{"formula": "Ba2SrTi3O9", "sg": "P3m1", "case": "+1% uniaxial strain along [1-100]", "xc": "rigid-ion Morse (force field)", "remark": "doubtful", "mean atomic volume [Å³ per atom]": 12.6}
{"formula": "PbTi2NbO6", "sg": "P4/mmm", "xc": "r²SCAN", "computed VBM–CBM gap [eV]": 0.00}
{"formula": "zinc monoselenide", "sg": "P6_3mc", "case": "on the lattice of ZnS", "experiment": "unstrained ZnSe (F-43m): longitudinal speed of sound 4.58 km/s, transverse speed of sound 2.46 km/s; unstrained ZnSe (sphalerite, F-43m): Poisson's ratio 0.28 (CVD material); unstrained ZnSe (zincblende, F-43m): Debye temperature 271 K (calorimetric, low-temperature limit)", "xc": "PET-MAD-S 1.6 (machine-learned potential)", "stiffness matrix element C44 [GPa]": 20.47, "Poisson's ratio (Hill)": 0.401, "longitudinal wave velocity of the polycrystalline aggregate [km/s]": 5.000, "shear sound speed (polycrystalline) [km/s]": 2.035, "Debye temperature derived from elastic moduli [K]": 254.3}
{"formula": "Cs2YAsSe", "sg": "P-6m2", "case": "-1% biaxial strain in the (0001) plane", "xc": "DFT-LDA", "lattice parameter along the a axis [Å]": 4.628, "c [Å]": 10.48, "density [g/cc]": 4.346, "average nearest-neighbor distance ⟨d_NN⟩ [Å]": 3.054, "min. As–1NN distance [Å]": 2.672, "first-shell As bond distance (max.) [Å]": 2.672}
{"formula": "ordered W0.5Mo0.5Te2", "sg": "P-6m2", "xc": "DFT-LDA", "shear modulus (VRH average) [GPa]": 37.22, "VRH Young's modulus [GPa]": 87.53, "stiffness matrix element C11 [GPa]": 143.8, "stiffness matrix element C12 [GPa]": 30.73, "stiffness matrix element C13 [GPa]": 13.98}
{"formula": "ordered CdSn0.5Ge0.5As2", "sg": "I-4", "xc": "B3LYP", "remark": "doubtful: the run may have ended in a false, metastable or unconverged electronic or spin state", "computed VBM–CBM gap [eV]": 0.18}
{"formula": "niobium oxydiiodide", "case": "sheet", "xc": "DFT-LDA", "remark": "doubtful", "m_h* (harmonic average over directions) [m_e]": 1.710}
{"formula": "Cs2Te3", "sg": "Cmc2_1", "case": "+2.25% shear strain between [100] and [010]", "xc": "PBE+D3(BJ)", "conduction-band effective mass [m_e]": 0.45}
{"formula": "HfSnSe4", "sg": "C2/m", "case": "+3.6% biaxial strain in the (100) plane", "xc": "PBE+D3(BJ)", "mean atomic volume [Å³ per atom]": 26.2}
{"formula": "rhombohedral ferric fluoride", "xc": "GGA-PBE", "computed VBM–CBM gap [eV]": 1.83}
{"formula": "YGa2AlN4", "sg": "Pm", "xc": "DFT-LDA", "E_f [eV per atom]": -1.13}
{"formula": "hcp nickel", "sg": "P6_3/mmc", "case": "started as hcp", "experiment": "Ni (Fm-3m): ordered moment 0.62 μB (for Ni, neutron scattering)", "xc": "GGA-PBEsol", "Fermi-level density of states [states/eV per atom]": 2.117, "average band velocity magnitude at E_F [10⁵ m/s]": 2.088, "spin polarisation in the vicinity of the Fermi level [%]": -84.69, "largest single-site spin moment (m_max) [Bohr magnetons]": 0.612, "structural energy difference ΔE relative to the fcc phase [meV per atom]": 26.44}
{"formula": "CdMnSe2", "sg": "I-42d", "xc": "RPBE", "largest single-site spin moment (m_max) [Bohr magnetons]": 4.080}
{"formula": "MnP-type NiSi", "sg": "Pnma", "case": "+1% biaxial strain in the (001) plane", "xc": "r²SCAN", "DOS near E_F (about ±0.2 eV) [states/eV per atom]": 0.236, "total energy per atom referenced to zero strain [meV per atom]": 2.556, "⟨σ_∥⟩ (tension positive) [GPa]": 3.295}
{"formula": "AlB3N4", "sg": "Pmm2", "case": "at 1.5 GPa", "xc": "PBE+D3(BJ)", "mean atomic volume [Å³ per atom]": 9.5}
{"formula": "V2Te3", "sg": "R-3", "case": "+1% biaxial strain in the (0001) plane", "xc": "GGA-PBEsol", "DOS near E_F (about ±0.2 eV) [states/eV per atom]": 1.027, "spin polarisation in the vicinity of the Fermi level [%]": 86.39, "largest single-site spin moment (m_max) [Bohr magnetons]": 2.037}